With DFT-PBEsol, we obtain for ScAlN2 (space group P3m1) a lattice constant a of 3.327 Å, a lattice constant c of 5.118 Å, a density of 3.383 g/cm³, a mean distance to the nearest neighbour of 1.940 Å and a shortest distance between two atoms of 1.882 Å.

Calculations on Pd_Sn in anatase-type SnO2 (1 in 10) with DFT-PBE yield a lattice constant a of 4.054 Å, a lattice constant c of 10.26 Å, a mean distance from the doped site to its 6 nearest neighbours of 2.037 Å and a change in volume per atom of -1.195 %.

Calculations on ScBC (space group No. 194) with DFT (r2SCAN) yield a lattice constant a of 2.913 Å, a lattice constant c of 7.339 Å, a density of 4.173 g/cm³, a mean distance to the nearest neighbour of 1.951 Å and a shortest distance between two atoms of 1.682 Å.

Calculations on Nb_Ti in NaLaTi2O6 (space group No. 121) (25% Nb) with DFT (r2SCAN) yield a lattice constant a of 5.475 Å, a lattice constant c of 7.881 Å, a mean distance from the doped site to its 6 nearest neighbours of 1.985 Å and a change in volume per atom of 2.471 %.

Calculations on a (110) film of MnCoAl2 (about 8 Å thick) with DFT-PBEsol yield a lattice constant a of 3.952 Å, a lattice constant b of 6.104 Å, a mean distance to the nearest neighbour of 2.437 Å and a height between the outermost atoms of 6.165 Å.

With DFT-PBE, we obtain for a (001) film of NaHg (about 8 Å thick) a lattice constant a of 7.269 Å, a lattice constant b of 10.91 Å, a mean distance to the nearest neighbour of 3.136 Å and a height between the outermost atoms of 5.615 Å.

With DFT-PBEsol, we obtain for Ga5AlP6 (space group No. 8) a lattice constant a of 6.665 Å, a lattice constant b of 11.54 Å, a lattice constant c of 6.665 Å and a β of the conventional cell of 109.5 °.

Calculations on GeSi2 (space group Imm2) with DFT (r2SCAN) yield a lattice constant a of 3.899 Å, a lattice constant b of 11.68 Å, a lattice constant c of 5.504 Å, a density of 3.412 g/cm³, a mean distance to the nearest neighbour of 2.369 Å and a shortest distance between two atoms other than H of 2.352 Å.

With DFT-PBE, we obtain for Br_S in 2H-ZnS (1 in 18) a lattice constant a of 3.896 Å, a lattice constant c of 6.355 Å, a mean distance from the doped site to its 4 nearest neighbours of 2.681 Å and a change in volume per atom of 2.947 %.

Calculations on Cu2AlGaS4 (space group No. 164) with DFT-PBE yield a lattice constant a of 3.613 Å and a lattice constant c of 13.81 Å.

With DFT-PBEsol, we obtain for Zn_Al in A15 Nb3Al (space group No. 223) (1 in 8) a lattice constant a of 5.136 Å, a mean distance from the doped site to its 12 nearest neighbours of 2.877 Å and a change in volume per atom of -0.214 %.

With DFT-PBE, we obtain for CuAlTe2 (space group No. 122) a lattice constant a of 6.096 Å, a lattice constant c of 12.11 Å, a density of 5.102 g/cm³, a mean distance to the nearest neighbour of 2.619 Å and a shortest distance between two atoms of 2.604 Å. When CuAlTe2 (I-42d) is measured, a = 5.976, c = 11.8 Å (chalcopyrite, 298 K) and the density is 5.5 g/cm³ (chalcopyrite).

Calculations on TiNbC2 (space group No. 123) with DFT-PBEsol yield a lattice constant a of 3.098 Å, a lattice constant c of 4.373 Å, a density of 6.518 g/cm³, a mean distance to the nearest neighbour of 2.187 Å and a shortest distance between two atoms of 2.187 Å.

With DFT-PBEsol, we obtain for a (110) film of InSb (about 12 Å thick) a lattice constant a of 4.612 Å, a lattice constant b of 6.523 Å, a mean distance to the nearest neighbour of 2.813 Å and a height between the outermost atoms of 9.773 Å.

Calculations on Mo3NbS8 (space group No. 187) with r2SCAN+D3(BJ) yield a lattice constant a of 3.210 Å and a lattice constant c of 24.54 Å.

With DFT-PBEsol, we obtain for Mg6SiGe2 (space group No. 71) a lattice constant a of 4.491 Å, a lattice constant b of 6.345 Å, a lattice constant c of 13.46 Å, a density of 2.763 g/cm³, a mean distance to the nearest neighbour of 2.743 Å and a shortest distance between two atoms of 2.740 Å.

Calculations on Ga_Zn (site 1 of 4) in MnZn4Se5 (space group No. 8) (1 in 12) with DFT (r2SCAN) yield a lattice constant a of 7.003 Å, a lattice constant b of 4.043 Å, a lattice constant c of 16.79 Å, a mean distance from the doped site to its 4 nearest neighbours of 2.554 Å and a change in volume per atom of 1.052 %.

Calculations on ordered Cd0.5Zn0.5O (space group No. 160) with DFT-PBE yield a lattice constant a of 3.428 Å and a lattice constant c of 17.23 Å.

With DFT-PBE, we obtain for BaPtP (space group No. 198) a lattice constant a of 6.596 Å. In the lab, BaPtP (P213) shows a = 6.533 Å (cubic LaIrSi-type, 300 K, powder X-ray diffraction).

Calculations on Ga substituting for Pb in Rb2PbCl6 (space group Fm-3m) (1 in 4) with DFT (r2SCAN) yield a lattice constant a of 10.19 Å and a change in volume per atom of -2.399 %.

Calculations on NaC (space group No. 142) with DFT-PBEsol yield a lattice constant a of 6.718 Å and a lattice constant c of 12.50 Å. Experiment gives it a = 6.778, c = 12.74 Å (diffraction).

With PBE+D3(BJ), we obtain for Zn_Ga (site 1 of 4) in Ga4Te2SeS (space group No. 156) (1 in 16) a lattice constant a of 3.904 Å, a lattice constant c of 15.96 Å, a mean distance from the doped site to its 4 nearest neighbours of 2.432 Å and a change in volume per atom of -1.594 %.

With DFT-PBEsol, we obtain for Sb_Sn (next to 3 Au, 2 Pd and 2 Sn) in InPdAu3Sn3 (space group No. 6) (16.7% Sb) a lattice constant a of 5.460 Å, a lattice constant b of 4.311 Å, a lattice constant c of 14.64 Å, a mean distance from the doped site to its 7 nearest neighbours of 2.936 Å and a change in volume per atom of -0.022 %.

Calculations on Hg substituting for Sc (site 3 of 3) in InSc3N4 (space group Pmm2) (under +2% of biaxial strain in the (001) plane ({10-10} on the underlying hexagonal axes), 1 in 12) with DFT-PBE yield a lattice constant a of 3.819 Å, a lattice constant b of 4.669 Å, a lattice constant c of 6.407 Å, a mean distance from the doped site to its 5 nearest neighbours of 2.371 Å and a change in volume per atom of 0.887 %.